Calculated properties

PbSrF2I2 (space group R-3m, rhombohedral) | PET-MAD-S 1.6+D3(BJ) (machine-learned potential) | G_VRH 7.64 GPa | Hill-averaged Young's modulus 20.45 GPa | elastic tensor component C11 56.97 GPa | elastic tensor component C12 17.98 GPa | elastic tensor component C13 8.61 GPa | elastic tensor component C33 25.11 GPa
TaMo (space group Cmmm) | EAM (force field) | G_VRH 92.48 GPa | Hill-averaged Young's modulus 244.9 GPa | VRH Poisson's ratio 0.324 | longitudinal acoustic velocity (polycrystalline average) 5.069 km s⁻¹ | transverse elastic wave velocity in the polycrystal 2.587 km s⁻¹ | Debye temperature from elastic constants 338.0 K
GaAlAsSb (space group Pmm2, orthorhombic) | GGA-PBE | G_VRH 33.24 GPa | Hill-averaged Young's modulus 82.72 GPa
TiIrAl2 (space group I4/mmm, tetragonal) | SevenNet-0 (machine-learned potential) (remark: doubtful) | G_VRH 16.39 GPa | Hill-averaged Young's modulus 47.69 GPa | VRH Poisson's ratio 0.455
Ca2LaCP (space group P4mm, tetragonal) | PET-OMAD-S (machine-learned potential) | G_VRH 19.98 GPa | Hill-averaged Young's modulus 52.48 GPa | elastic tensor component C11 77.75 GPa | elastic tensor component C12 41.44 GPa | elastic tensor component C13 37.09 GPa | elastic tensor component C33 49.53 GPa
TiWCP (space group R3m, rhombohedral) | PET-MAD-S 1.6 (machine-learned potential) | G_VRH 111.2 GPa | Hill-averaged Young's modulus 283.7 GPa | elastic tensor component C11 350.7 GPa | elastic tensor component C12 136.2 GPa | elastic tensor component C13 143.6 GPa | elastic tensor component C33 344.5 GPa
SnPbGe2 (space group P-4m2, tetragonal) | PET-OMat-S (machine-learned potential) | G_VRH 22.40 GPa | Hill-averaged Young's modulus 56.79 GPa | elastic tensor component C11 76.26 GPa | elastic tensor component C12 15.87 GPa | elastic tensor component C13 30.66 GPa | elastic tensor component C33 59.99 GPa
rock-salt tin arsenide (space group Fm-3m, cubic) | PET-OMat-S (machine-learned potential) | G_VRH 38.60 GPa | Hill-averaged Young's modulus 96.83 GPa | elastic tensor component C11 163.0 GPa | elastic tensor component C12 17.08 GPa | elastic tensor component C44 24.47 GPa
Cd2MgTe3 (space group I-4m2, tetragonal) | PET-OMat-S (machine-learned potential) | G_VRH 12.58 GPa | Hill-averaged Young's modulus 33.67 GPa | elastic tensor component C11 55.58 GPa | elastic tensor component C12 19.79 GPa | elastic tensor component C13 29.48 GPa | elastic tensor component C33 43.77 GPa
iron (Fe) (space group Fm-3m, cubic) | MACE-MPA-0 (machine-learned potential) | G_VRH 75.61 GPa | Hill-averaged Young's modulus 162.4 GPa | elastic tensor component C11 113.9 GPa | elastic tensor component C12 38.35 GPa | elastic tensor component C44 120.0 GPa | VRH Poisson's ratio 0.074; vs experimental value: Fe (Im-3m): shear modulus 82 GPa (polycrystal, electrolytic), Poisson's ratio 0.2888 (single crystal, resonant ultrasound at room temperature); Fe (α, Im-3m): Young's modulus 210 GPa (293 K)
CrFeCoNi (space group Pmm2) | MACE-MPA-0 (machine-learned potential) | G_VRH 91.65 GPa | Hill-averaged Young's modulus 233.5 GPa | VRH Poisson's ratio 0.274 | longitudinal acoustic velocity (polycrystalline average) 5.923 km s⁻¹ | transverse elastic wave velocity in the polycrystal 3.305 km s⁻¹ | Debye temperature from elastic constants 490.3 K; vs experimental value: CrFeCoNi (Fm-3m): Young's modulus 215 GPa (polycrystal); CrFeCoNi (fcc, Fm-3m): Poisson's ratio 0.28 (polycrystal), longitudinal speed of sound 5.861 km/s (polycrystal), transverse speed of sound 3.22 km/s (polycrystal); CrFeCoNi (fcc, Fm-3m): shear modulus 90.8 GPa
Ga4AlBi5 (space group I-4) | PET-MAD-S 1.6 (machine-learned potential) | G_VRH 23.68 GPa | Hill-averaged Young's modulus 59.68 GPa | elastic tensor component C11 68.39 GPa | elastic tensor component C12 25.53 GPa | elastic tensor component C13 30.86 GPa | elastic tensor component C33 62.13 GPa
Li2PbTa2O7 (space group I4/mmm) | MACE-MPA-0 (machine-learned potential) | G_VRH 69.26 GPa | Hill-averaged Young's modulus 172.8 GPa | elastic tensor component C11 282.5 GPa | elastic tensor component C12 104.2 GPa | elastic tensor component C13 72.44 GPa | elastic tensor component C33 105.6 GPa
SiHfCN (space group P4/mmm, tetragonal) | MACE-MPA-0 (machine-learned potential) | G_VRH 112.1 GPa | Hill-averaged Young's modulus 288.4 GPa | elastic tensor component C11 422.2 GPa | elastic tensor component C12 82.75 GPa | elastic tensor component C13 161.9 GPa | elastic tensor component C33 366.9 GPa
Mg3Hg2ZnTe6 (space group P3m1, trigonal) | PET-MAD-S 1.6 (machine-learned potential) | G_VRH 11.64 GPa | Hill-averaged Young's modulus 31.64 GPa | elastic tensor component C11 52.87 GPa | elastic tensor component C12 30.47 GPa | elastic tensor component C13 25.68 GPa | elastic tensor component C33 68.37 GPa
SnSi5 (space group Amm2, orthorhombic) | PET-MAD-S 1.6 (machine-learned potential) | G_VRH 47.38 GPa | Hill-averaged Young's modulus 117.9 GPa